Computed values

CsCl-type CsI
functional: GGA-PBE
remark: without LO-TO splitting
highest-frequency Γ mode without LO–TO splitting: 47 1/cm
experimental value: highest zone-centre phonon 63.7 cm⁻¹ (give or take 1.7)

lonsdaleite Si
functional: GGA-PBE
ρ_calc: 2.275 g/cc
average nearest-neighbor distance ⟨dNN⟩: 2.366 Å
a: 3.855 Å
cell length c: 6.371 Å
mean Si-site bond distance (CN = 4): 2.370 Å
experimental value: a = 3.8, c = 6.28 Å (δ, hP4, metastable, decompressed from β-Si); Si (Fd-3m): density 2328 kg/m³ (300 K, n-type)

tetragonal Fe2Co2N (P4/mmm), -1.6% biaxial strain parallel to (001)
functional: GGA-PBE
electronic density of states near the Fermi level (within about 0.2 eV): 0.890 states/eV per atom
degree of spin polarisation around EF: -48.90 %
maximum site-projected spin moment: 2.119 μ_B
strain energy Es: 6.893 meV atom⁻¹
avg. in-plane stress (+ = tension): -6.779 GPa

GeSi5 (Imm2)
functional: PET-OMAD-S (machine-learned potential)
mean atomic volume: 20.4 Å³/atom

hexagonal ZnS
functional: GGA-PBEsol
mean atomic volume: 19.2 Å³/atom
experimental value: volume 19.81 Å³/atom (diffraction)

β-Lu2Si2O7, +1.2% [100] uniaxial strain
functional: GGA-PBEsol
frequency of the lowest Γ-point optical mode (negative values denote imaginary frequencies): 88.66 1/cm
orientationally averaged electronic relative permittivity εr,∞: 3.323
direction-averaged n(0): 1.823
experimental value: Lu2Si2O7 (C2/m): refractive index 1.74 (Ce-doped)

triclinic ZnGe2O5 (P-1)
functional: r²SCAN
conduction-band effective mass: 0.28 m₀

monoclinic LiCrO2 (C2/m)
functional: HSE
maximum site-projected spin moment: 2.454 μ_B
experimental value: LiCrO2 (R-3m): ordered moment 2.68 μB (for Cr, neutron diffraction)

orthorhombic FeGe2 (Fmmm), at 20 GPa
functional: GGA-PBE
magnetization M: 0.00 μB/atom

hexagonal AlB2Sb3 (P-6m2)
functional: r2SCAN+D4
electronic density of states near the Fermi level (within about 0.4 eV): 0.309 states/eV per atom

rhombohedral CoNi2Cu2 (R3m)
functional: GGA-PBE
formation energy from the elements: 0.03 eV atom⁻¹

half-Heusler VNiAs (F-43m)
functional: SevenNet-l3i5 (machine-learned potential)
formation energy from the elements: -0.24 eV atom⁻¹

tetragonal Fe (I4/mmm), -0.5% biaxial strain parallel to (001)
functional: GGA-PBE
a: 2.418 Å
cell length c: 3.716 Å
ρ_calc: 8.534 g/cc
average nearest-neighbor distance ⟨dNN⟩: 2.418 Å
shortest Fe–X distance (X in the first shell): 2.418 Å
distance from Fe to its farthest first-shell neighbor: 2.525 Å
experimental value: unstrained Fe (α, bcc, Im-3m): density 7.87 g/cm³ (298 K)

monoclinic Ta2O5 (Cm)
functional: HSE06@PBE
calculated energy gap: 4.98 eV
experimental value: Ta2O5 (phase not stated): band gap 4.0 eV (approximate)

monoclinic Ta8Nb2C5 (C2/m)
functional: WC
remark: doubtful: the average over energy may be far from the value at the Fermi level itself, and can even change the other way
electronic density of states near the Fermi level (within about 0.4 eV): 0.327 states/eV per atom

LaYAl2O6 (I-42m), -1.5% biaxial strain in the (001) plane
functional: GGA-PBEsol
mean atomic volume: 10.3 Å³/atom

Al4SbAs2P (P-42m)
functional: PBE+D3
formation energy from the elements: -0.42 eV atom⁻¹

TaWRu2 (Pmmm)
functional: GGA-PBE
mean atomic volume: 15.5 Å³/atom

tetragonal K4NaCl5 (I4/m), at 4 GPa
functional: MACE-MPA-0 (machine-learned potential)
mean atomic volume: 26.1 Å³/atom

SnBiSbTe4, isolated sheet, biaxial strain ε∥ = +3%
functional: HSE06@PBE
CBM depth below vacuum: 4.58 eV

cubic EuRu4P12 (Im-3)
functional: r²SCAN
magnetization M: 0.40 μB/atom
experimental value: saturation moment per atom 0.35 μB (filled skutterudite, single crystal, 2 K, near saturation at 0.3 T)

cubic BAs (F-43m), +1.12% [001]/[110] shear strain
functional: GGA-PBEsol
remark: without LO-TO splitting
highest-frequency Γ mode without LO–TO splitting: 697 1/cm
experimental value: unstrained BAs (zinc blende, F-43m): highest zone-centre phonon 697.7 cm⁻¹ (single crystal, Raman spectroscopy)

orthorhombic Mg2Cd3ZnTe6 (C222), +0.5% [100] uniaxial strain
functional: PET-OMAD-S (machine-learned potential)
strain energy Es: 0.060 meV atom⁻¹
stress along the uniaxial loading direction (positive for tension): 0.121 GPa

cubic TaSi3Ge4 (P-43m)
functional: GGA-PBE
bulk modulus B0: 70 GPa